crystal; symmetry; system; lab value; method; remark; result
rock-salt tin telluride; Fm3̄m, no. 225; -; C44 = 9.69 GPa (298 K); rev-vdW-DF2; -; "elastic constant C33 123 GPa; elastic constant C44 16.2 GPa; elastic constant C66 16.2 GPa"
AuIn₂; Fm3̄m, no. 225; -; formation enthalpy = -18 kcal/mol (298.15 K); vdW-DF3-opt2; -; energy of formation -0.23 eV per atom
barium tetratitanate; Pmmn, no. 59; structure from r2SCAN with the rVV10 vdW correction; refractive index = 2.44 (orthorhombic, at 589 nm, greatest principal value); r2SCAN; of the electrons alone, at long wavelengths; "refractive index 2.28; birefringence 0.0775"
zinc molybdate; P1̄, no. 2; -; -; r²SCAN0; -; electronic permittivity 3.20
A15 Ti₃Ir; Pm3̄n, no. 223; -; a = 5.009 Å (A15); HSE06; -; lattice constant a 4.992 Å
cerium monosilicide; Pnma, no. 62; -; -; vdW-DF3-opt2; -; spin moment of Ce 0.64 μB
orthorhombic Ruddlesden–Popper La4310; Cmce, no. 64; -; a = 5.413, b = 27.96, c = 5.462 Å (diffraction, on the paper's own axes); PBE; -; "lattice constant a 5.412 Å; lattice constant b 28.109 Å; lattice constant c 5.534 Å"
ilmenite NaBiO3; R-3; on the r2SCAN structure; band gap = 2.6 eV; G0W0 from r²SCAN; -; theoretical band gap 3.02 eV
1T-titanium ditelluride; -; -; cohesive energy = 3.84 eV per atom (heats of formation); r²SCAN+rVV10; -; cohesive energy 4.14 eV per atom
B2 TiCo; -; -; a = 2.993 Å (B2); optB86b-vdW; -; lattice constant a 2.957 Å
chromium aluminum carbide MAX phase; -; -; longitudinal speed of sound = 7.215 km/s (polycrystal, ultrasonic speeds of sound), transverse speed of sound = 4770 m/s (211 MAX phase), Debye temperature = 648 K (211 MAX phase, calorimetric); vdW-DF3-opt2; -; "longitudinal speed of sound 8.20 km/s; transverse speed of sound 5.01 km/s; Debye temperature 741 K"
FeSi-type RuGe; -; -; -; r²SCAN-L; -; energy of formation -0.21 eV per atom
indium(III) chloride; C2/m, no. 12; -; formation enthalpy = -128.4 kcal/mol (298 K); PBE+D3; -; energy of formation -1.25 eV per atom
Fe2P-type dinickel phosphide; -; -; formation enthalpy = -44 kcal/mol (298 K); PBE; -; energy of formation -0.49 eV per atom
half-Heusler titanium nickel tin; -; -; a = 5.939 Å (powder XRD); AM05; -; lattice constant a 5.863 Å
yttrium dialuminide; Fd3̄m, no. 227; -; -; vdW-DF3-opt2; -; volume 20.0 Å³ per atom